First-principles data

Cd3ZnSeTe3 (P3m1)
functional: DFT-LDA
remark: doubtful: the gap is so narrow that the bands may be inverted
mean electron mass: 0.05 m_e

tetragonal BiCd2Rb2Sb (#99), lattice parameters set to Rb2Cd2AsBi values
functional: r2SCAN meta-GGA
calculated band gap: 0.00 eV

CaLiBi (P63/mmc)
functional: rev-vdW-DF2
bulk modulus: 33 GPa

cubic Hf5N8Sn (#216)
functional: DFT (PBEsol)
lowest optical phonon at the zone centre (negative if imaginary): 65.16 cm⁻¹
birefringence (extraordinary less ordinary index): 0.000

CaPdBN (P4/nmm), +2% biaxial strain in the (110) plane
functional: HSE06 hybrid DFT
remark: doubtful
energy relative to the unstrained cell: 8.396 meV/atom

orthorhombic Bi3CsNa (#69)
functional: MVS
density of states within about 0.2 eV of the Fermi level: 0.246 states/eV per atom

hexagonal B3Rh2 (#194)
functional: PBEsol+DMFT
largest lasting moment of a d shell in the paramagnet: 0.052 μB
largest instantaneous moment of a d shell: 1.293 μB
mass enhancement of the quasiparticles: 1.053

triclinic C6H8O4 (#1), under 4 GPa
functional: DFT-LDA
remark: doubtful: the cell's symmetry or starting geometry may have kept it from a lower structure
hole mass (harmonic mean over directions): 4.075 m_e

tetragonal AlCo2Hf2Ir2Sn (#115)
functional: DFT-LDA
net moment: 0.28 μB/atom

hexagonal Fe6SiZn (#187)
functional: DFT (PBEsol)
density of states within about 0.2 eV of the Fermi level: 0.963 states/eV per atom
spin polarisation near the Fermi level: 12.36 %
largest spin moment on one atom: 2.052 μB
magnetocrystalline anisotropy (positive for an easy axis): -0.108 meV/atom
magnetocrystalline anisotropy per volume (positive for an easy axis): -1.559 MJ/m³
orbital moment of the most magnetic element: 0.048 μB

Ag2SnSe3 (Cmc21)
functional: DFT (PBEsol)
volume: 27.0 Å³/atom

rhombohedral ordered Mg0.8Zn0.2Te (#160)
functional: DFT (PBEsol)
mean electron mass: 0.15 m_e

trigonal LiNaTe2Zn (#156), +3% isotropic strain within the (0001) plane
functional: mTASK
mean electron mass: 0.19 m_e

orthorhombic PtSn2Sr (#63)
functional: r2SCAN meta-GGA
density: 8.204 g/cm³
mean distance to the nearest neighbour: 2.876 Å
lattice constant a: 4.694 Å
lattice constant b: 19.40 Å
lattice constant c: 4.623 Å
mean distance from the Pt site to its 5 nearest neighbours: 2.693 Å
measured: a = 4.626, b = 19.328, c = 4.58 Å (single crystal, X-ray diffraction, on the paper's own axes)

tetragonal AuPdTi8Zn2 (#139)
functional: r2SCAN meta-GGA
energy of formation: -0.31 eV/atom

CsKTeF6 (P312), +3.6% shear strain between [0001] and [11-20]
functional: HSE06 hybrid DFT
calculated smallest direct gap: 5.422 eV
median energy of the optical transitions: 12.07 eV
energy relative to the unstrained cell: 0.433 meV/atom
shear stress: 0.204 GPa

hexagonal FeNi7 (#187)
functional: DFT (PBEsol)
remark: without LO-TO splitting
top optical phonon: 307 cm-1

monoclinic C6H2I4 (#14)
functional: rVV10
hole mass (harmonic mean over directions): 1.166 m_e
shear modulus (Hill average): 5.15 GPa
Young's modulus (Hill average): 13.78 GPa
Poisson's ratio (Hill average): 0.338

ZnCoS2 (P-4m2)
functional: rVV10
energy of formation: -0.37 eV/atom

tetragonal BiCaIn2 (#123)
functional: DFT (PBEsol)
remark: doubtful
mean Fermi velocity: 7.484 10⁵ m/s

Ti6NbAl5 (P2/m)
functional: MACE-MPA-0 (machine-learned potential)
shear modulus (Hill average): 52.61 GPa
Young's modulus (Hill average): 138.7 GPa
Poisson's ratio (Hill average): 0.318
longitudinal speed of sound in a polycrystal: 6.765 km/s
transverse speed of sound in a polycrystal: 3.495 km/s
elastic Debye temperature: 457.1 K

orthorhombic Al2As3In (#36), uniaxially strained by -0.75% along [001]
functional: DFT (PBEsol)
volume: 24.4 Å³/atom

WPtSe2Te2 (P-3m1)
functional: rVV10
Poisson's ratio (Hill average): 0.268

cubic Cr3Sn (#223), lattice parameters set to Cr3Al values
functional: DFT (PBEsol)
density of states within about 0.2 eV of the Fermi level: 0.792 states/eV per atom
shear modulus (Hill average): 145.1 GPa
Young's modulus (Hill average): 384.2 GPa
elastic constant C11: 615.4 GPa
elastic constant C12: 237.4 GPa
elastic constant C44: 121.5 GPa